Simulation summary

| crystal | symmetry | case | experimental value | functional | remark | result |
|---|---|---|---|---|---|---|
| Ti7Nb2 | P-6m2 | +1.6% uniaxial strain along [0001] | - | DFT (PBE) | - | lattice constant a 4.618 Å; lattice constant c 8.535 Å; density 5.486 g/cm³; mean distance to the nearest neighbour 2.720 Å; shortest distance from Ti to its first shell of neighbours 2.666 Å; longest distance from Ti to its first shell of neighbours 3.032 Å |
| Sc2PCl3 | P4/mmm | [110] axis strained uniaxially by +3% | - | DFT (PBEsol) | - | lattice constant a 5.203 Å; lattice constant c 4.931 Å; density 2.830 g/cm³; mean distance to the nearest neighbour 2.511 Å; shortest distance from Cl to its first shell of neighbours 2.466 Å; longest distance from Cl to its first shell of neighbours 2.601 Å |
| ordered Hf0.75Zr0.25O2 | Pmm2 | (010) in-plane biaxial strain of +3% | - | DFT (PBEsol) | - | lattice constant a 3.679 Å; lattice constant b 6.978 Å; lattice constant c 5.324 Å; density 9.170 g/cm³; mean distance to the nearest neighbour 2.050 Å; shortest distance from Zr to its first shell of neighbours 2.036 Å |
| Li2Mg2CO | R3m | at 3 gigapascals | - | DFT (PBEsol) | - | lattice constant a 3.630 Å; lattice constant c 17.18 Å; density 2.299 g/cm³; mean distance to the nearest neighbour 2.127 Å; shortest distance from C to its first shell of neighbours 2.033 Å; longest distance from C to its first shell of neighbours 2.179 Å |
| PtTa4C4Sn | P3m1 | at 4.5 gigapascals | - | DFT (PBEsol) | - | lattice constant a 3.553 Å; lattice constant c 13.91 Å; density 11.86 g/cm³; mean distance to the nearest neighbour 2.123 Å; shortest distance from Pt to its first shell of neighbours 2.509 Å; longest distance from Pt to its first shell of neighbours 2.632 Å |
| ordered MoS0.25Se1.25Te0.5 | Pm | [010] axis strained uniaxially by -0.75% | - | PBE+D3(BJ) | - | lattice constant a 5.742 Å; lattice constant b 3.286 Å; lattice constant c 12.89 Å; density 7.278 g/cm³; mean distance to the nearest neighbour 2.525 Å; shortest distance from Se to its first shell of neighbours 2.524 Å |
| beryllium magnesium oxide (Be3MgO4) | I-42m | - | - | DFT (r2SCAN) | - | lattice constant a 4.032 Å; lattice constant c 7.801 Å; density 3.020 g/cm³; mean distance to the nearest neighbour 1.694 Å; shortest distance from O to its first shell of neighbours 1.655 Å; longest distance from O to its first shell of neighbours 1.687 Å |
| Y11Fe4In9 intermetallic | Cmmm | - | - | DFT (PBE) | - | lattice constant a 14.39 Å; lattice constant b 21.55 Å; lattice constant c 3.732 Å |
| strontium zinc arsenide (SrZn2As2) | P-3m1 | - | a = 4.223, c = 7.268 Å (powder X-ray diffraction) | DFT (r2SCAN) | - | lattice constant a 4.218 Å; lattice constant c 7.283 Å; density 5.449 g/cm³; mean distance to the nearest neighbour 2.660 Å |
| titanium tin sulfide (TiSnS4) | Cm | - | - | r2SCAN+D3(BJ) | - | lattice constant a 24.15 Å; lattice constant b 3.531 Å; lattice constant c 6.229 Å; density 3.815 g/cm³; mean distance to the nearest neighbour 2.466 Å; β of the conventional cell 104.9 ° |
| Ga2NP | Pm | +1% biaxial strain in the (100) plane | - | DFT (PBEsol) | - | lattice constant a 6.034 Å; lattice constant b 3.541 Å; lattice constant c 11.71 Å; density 4.897 g/cm³; mean distance to the nearest neighbour 2.084 Å; shortest distance from N to its first shell of neighbours 1.956 Å |
| cadmium mercury zinc oxide (CdHg3Zn2O6) | P3m1 | - | - | DFT (r2SCAN) | - | lattice constant a 3.424 Å; lattice constant c 18.07 Å; density 8.516 g/cm³; mean distance to the nearest neighbour 2.076 Å; shortest distance from Hg to its first shell of neighbours 2.177 Å; longest distance from Hg to its first shell of neighbours 2.273 Å |
| brookite TiO2 | Pbca | +1% biaxial strain in the (001) plane | TiO2 (Pbca): a = 5.138 Å (single crystal, 298 K, single-crystal X-ray diffraction, on the paper's own axes); unstrained TiO2 (brookite, Pbca): density = 4.12 g/cm³ (X-ray) | DFT (PBEsol) | - | lattice constant a 5.167 Å; lattice constant b 9.265 Å; lattice constant c 5.391 Å; density 4.111 g/cm³; mean distance to the nearest neighbour 1.884 Å; shortest distance from O to its first shell of neighbours 1.862 Å |
| SnZnO2 | P4mm | at 0.5 GPa | - | r2SCAN+D3(BJ) | - | lattice constant a 3.869 Å; lattice constant c 13.09 Å; density 5.494 g/cm³; mean distance to the nearest neighbour 2.093 Å; shortest distance from Sn to its first shell of neighbours 2.211 Å; longest distance from Sn to its first shell of neighbours 2.244 Å |
| ordered BiGa0.5In0.5S3 | P-6m2 | [0001] axis strained uniaxially by -1.5% | - | DFT (PBEsol) | - | lattice constant a 4.275 Å; lattice constant c 15.32 Å; density 5.443 g/cm³; mean distance to the nearest neighbour 2.530 Å; shortest distance from In to its first shell of neighbours 2.468 Å; longest distance from In to its first shell of neighbours 2.597 Å |
| ordered AlSb0.75P0.25 | P-43m | P-42m ordered phase | - | DFT (PBEsol) | - | lattice constant a 5.989 Å; density 3.898 g/cm³; mean distance to the nearest neighbour 2.518 Å |
| titanium niobium vanadium nitride (TiNbV2N4) | P3m1 | (0001) in-plane biaxial strain of -4.5% | - | DFT (PBEsol) | - | lattice constant a 3.312 Å; lattice constant c 9.033 Å; density 5.779 g/cm³; mean distance to the nearest neighbour 1.947 Å; shortest distance from V to its first shell of neighbours 1.912 Å; longest distance from V to its first shell of neighbours 2.708 Å |
| CuC5N3H4S | P21 | - | - | r2SCAN+D3(BJ) | - | lattice constant a 3.700 Å; lattice constant b 10.46 Å; lattice constant c 8.154 Å; density 2.146 g/cm³; mean distance to the nearest neighbour 1.228 Å; β of the conventional cell 98.49 ° |
| Ta3SiC4 | P-43m | - | - | DFT (r2SCAN) | - | lattice constant a 4.724 Å; density 9.749 g/cm³; mean distance to the nearest neighbour 1.984 Å; shortest distance from Ta to its first shell of neighbours 2.091 Å; longest distance from Ta to its first shell of neighbours 2.091 Å |
| W3MoSe2Te6 | Pm | -4.5% biaxial strain in the (001) plane | - | r2SCAN+D3(BJ) | - | lattice constant a 5.870 Å; lattice constant b 3.290 Å; lattice constant c 14.44 Å; density 9.353 g/cm³; mean distance to the nearest neighbour 2.650 Å; shortest distance from Te to its first shell of neighbours 2.686 Å |
| ordered Na0.5Li0.5S | P3m1 | P3m1 chemical order, 50% hetero-pairs | - | DFT (PBE) | - | lattice constant a 4.268 Å; lattice constant c 10.03 Å; density 1.974 g/cm³; mean distance to the nearest neighbour 2.470 Å |
| ordered WGe0.5Si1.5 | Amm2 | - | - | DFT (PBEsol) | - | lattice constant a 4.569 Å; lattice constant b 4.569 Å; lattice constant c 7.910 Å; density 10.55 g/cm³; mean distance to the nearest neighbour 2.609 Å; shortest distance from Si to its first shell of neighbours 2.588 Å |
| strontium titanium manganese oxide (Sr2TiMnO6) | P4/mmm | at 8 gigapascals | - | DFT (PBEsol) | not the ground state | lattice constant a 3.800 Å; lattice constant c 7.546 Å; density 5.699 g/cm³; mean distance to the nearest neighbour 2.032 Å; shortest distance from Ti to its first shell of neighbours 1.900 Å; longest distance from Ti to its first shell of neighbours 1.931 Å |
| In6P5As | C222 | (001) in-plane biaxial strain of +3% | - | DFT (PBEsol) | - | lattice constant a 6.087 Å; lattice constant b 18.25 Å; lattice constant c 5.705 Å; density 4.814 g/cm³; mean distance to the nearest neighbour 2.575 Å; shortest distance from In to its first shell of neighbours 2.567 Å |
| BaFe4O6 | C2/m | - | - | PBE+U | - | lattice constant a 5.724 Å; lattice constant b 5.739 Å; lattice constant c 8.306 Å; β of the conventional cell 90.20 ° |
| ordered W0.5Mo1.5N | C2/m | (010) in-plane biaxial strain of -1% | - | DFT (r2SCAN) | - | lattice constant a 9.103 Å; lattice constant b 4.267 Å; lattice constant c 8.319 Å; density 11.54 g/cm³; mean distance to the nearest neighbour 2.106 Å; shortest distance from N to its first shell of neighbours 2.092 Å |
| barium titanium ruthenium oxide (Ba2TiRuO6) | Fm-3m | - | - | DFT (PBE) | - | lattice constant a 8.043 Å; density 6.632 g/cm³; mean distance to the nearest neighbour 2.171 Å |
| sodium gadolinium silver iodide (Na2GdAgI6) | R3 | - | - | PBE+U | - | lattice constant a 7.907 Å; lattice constant c 21.44 Å |
| LiRhAl2 | Fm-3m | - | a = 5.977 Å (diffraction) | DFT (PBEsol) | - | lattice constant a 5.983 Å; density 5.081 g/cm³; mean distance to the nearest neighbour 2.591 Å; shortest distance from Rh to its first shell of neighbours 2.591 Å; longest distance from Rh to its first shell of neighbours 2.591 Å |
| barium magnesium silver nitride (BaMgAgN) | F-43m | - | - | DFT (PBEsol) | - | lattice constant a 6.928 Å; density 5.664 g/cm³; mean distance to the nearest neighbour 3.000 Å |
| Zr5CN4 | C2/m | (100) in-plane biaxial strain of +3% | - | DFT (r2SCAN) | - | lattice constant a 10.73 Å; lattice constant b 3.364 Å; lattice constant c 8.230 Å; density 6.802 g/cm³; mean distance to the nearest neighbour 2.295 Å; shortest distance from C to its first shell of neighbours 2.276 Å |
| nickel palladium germanide (NiPd3Ge4) | Pm | (001) in-plane biaxial strain of +1.2% | - | DFT (PBEsol) | - | lattice constant a 5.687 Å; lattice constant b 3.586 Å; lattice constant c 6.014 Å; density 9.049 g/cm³; mean distance to the nearest neighbour 2.444 Å; shortest distance from Pd to its first shell of neighbours 2.425 Å |